- Fe3Cd (Pm-3n, no. 223): r2SCAN magnetization M 2.05 μB per atom
- NbMn8Co3 (P3m1, no. 156): vdW-DF-C09 magnetization M 0.28 μB per atom
- TiV2Ta3Ge3 (Amm2): r2SCAN magnetization M 0.35 μB per atom
- TiNb2Mn3 (P4/mmm, no. 123): PBEsol magnetization M 0.00 μB per atom
- FePdS2 (P-6m2, no. 187), uniaxially strained by -3% along [0001]: OFR2 magnetization M 0.24 μB per atom
- CaMnSb2 (P4/nmm, no. 129), +1.5% isotropic strain within the (001) plane: TASK magnetization M 0.00 μB per atom
- Pd2PtNi9 (P4/mmm, no. 123): v2-sregTM magnetization M 0.64 μB per atom
- 1T-Li2NiO2, parallel spin configuration: PBEsol+U magnetization M 0.40 μB per atom
- Nb2CoIrNi8 (P-4m2), +1.6% uniaxial strain along [100]: r2SCAN magnetization M 0.35 μB per atom
- ilmenite NiTiO3 (R-3, no. 148): LDA magnetization M 0.40 μB per atom; vs expt.: saturation moment per atom = 0.446 μB (in a saturating field, 1.5 K, pulsed-field magnetisation)
- ErZrCo2 (Fm-3m, no. 225): PBEsol magnetization M 0.92 μB per atom
- Cr2Ru3Al (P4/mmm, no. 123): optB88-vdW magnetization M 0.52 μB per atom
- CrPt7 (I4/mmm, no. 139), uniaxial strain ∥ [001]: +3%, transverse dimensions constant: N12 (remark: doubtful) magnetization M 0.34 μB per atom
- FeCuGe (Cmcm): HSE06 magnetization M 0.00 μB per atom
- Ti17O47 (P2/m, no. 10): HSE06 magnetization M 0.41 μB per atom
- Ta3Nb2Fe (Cmmm), spins alternating (010) planes: HSE06 magnetization M 0.00 μB per atom
- Zr2CrWTa4C8 (P-1, no. 2), -3% isotropic strain within the (001) plane: OFR2 magnetization M 0.11 μB per atom
- Ce2CN2O2 (P-3m1): PBEsol magnetization M 0.29 μB per atom
- cubic perovskite CsMnCl3, +3% isotropic strain within the (001) plane: LDA+U magnetization M 0.00 μB per atom
- Fe4CoGe2 (R-3m, no. 166): r2SCAN magnetization M 1.42 μB per atom
- PuGe (Pnma, no. 62), +1% isotropic strain within the (100) plane: HSE12 magnetization M 2.91 μB per atom
- B2 TiAu (Pm-3m), at 2.5 GPa: r2SCAN+rVV10 (remark: doubtful) magnetization M 0.56 μB per atom
- CoNiCu3 (Cm, no. 8), [001]–[010] shear strain: +5.4%: PBEsol magnetization M 0.42 μB per atom
- Sc2Ni9Ga (P4/mmm, no. 123), +2.4% isotropic strain within the (001) plane: HSEsol magnetization M 0.21 μB per atom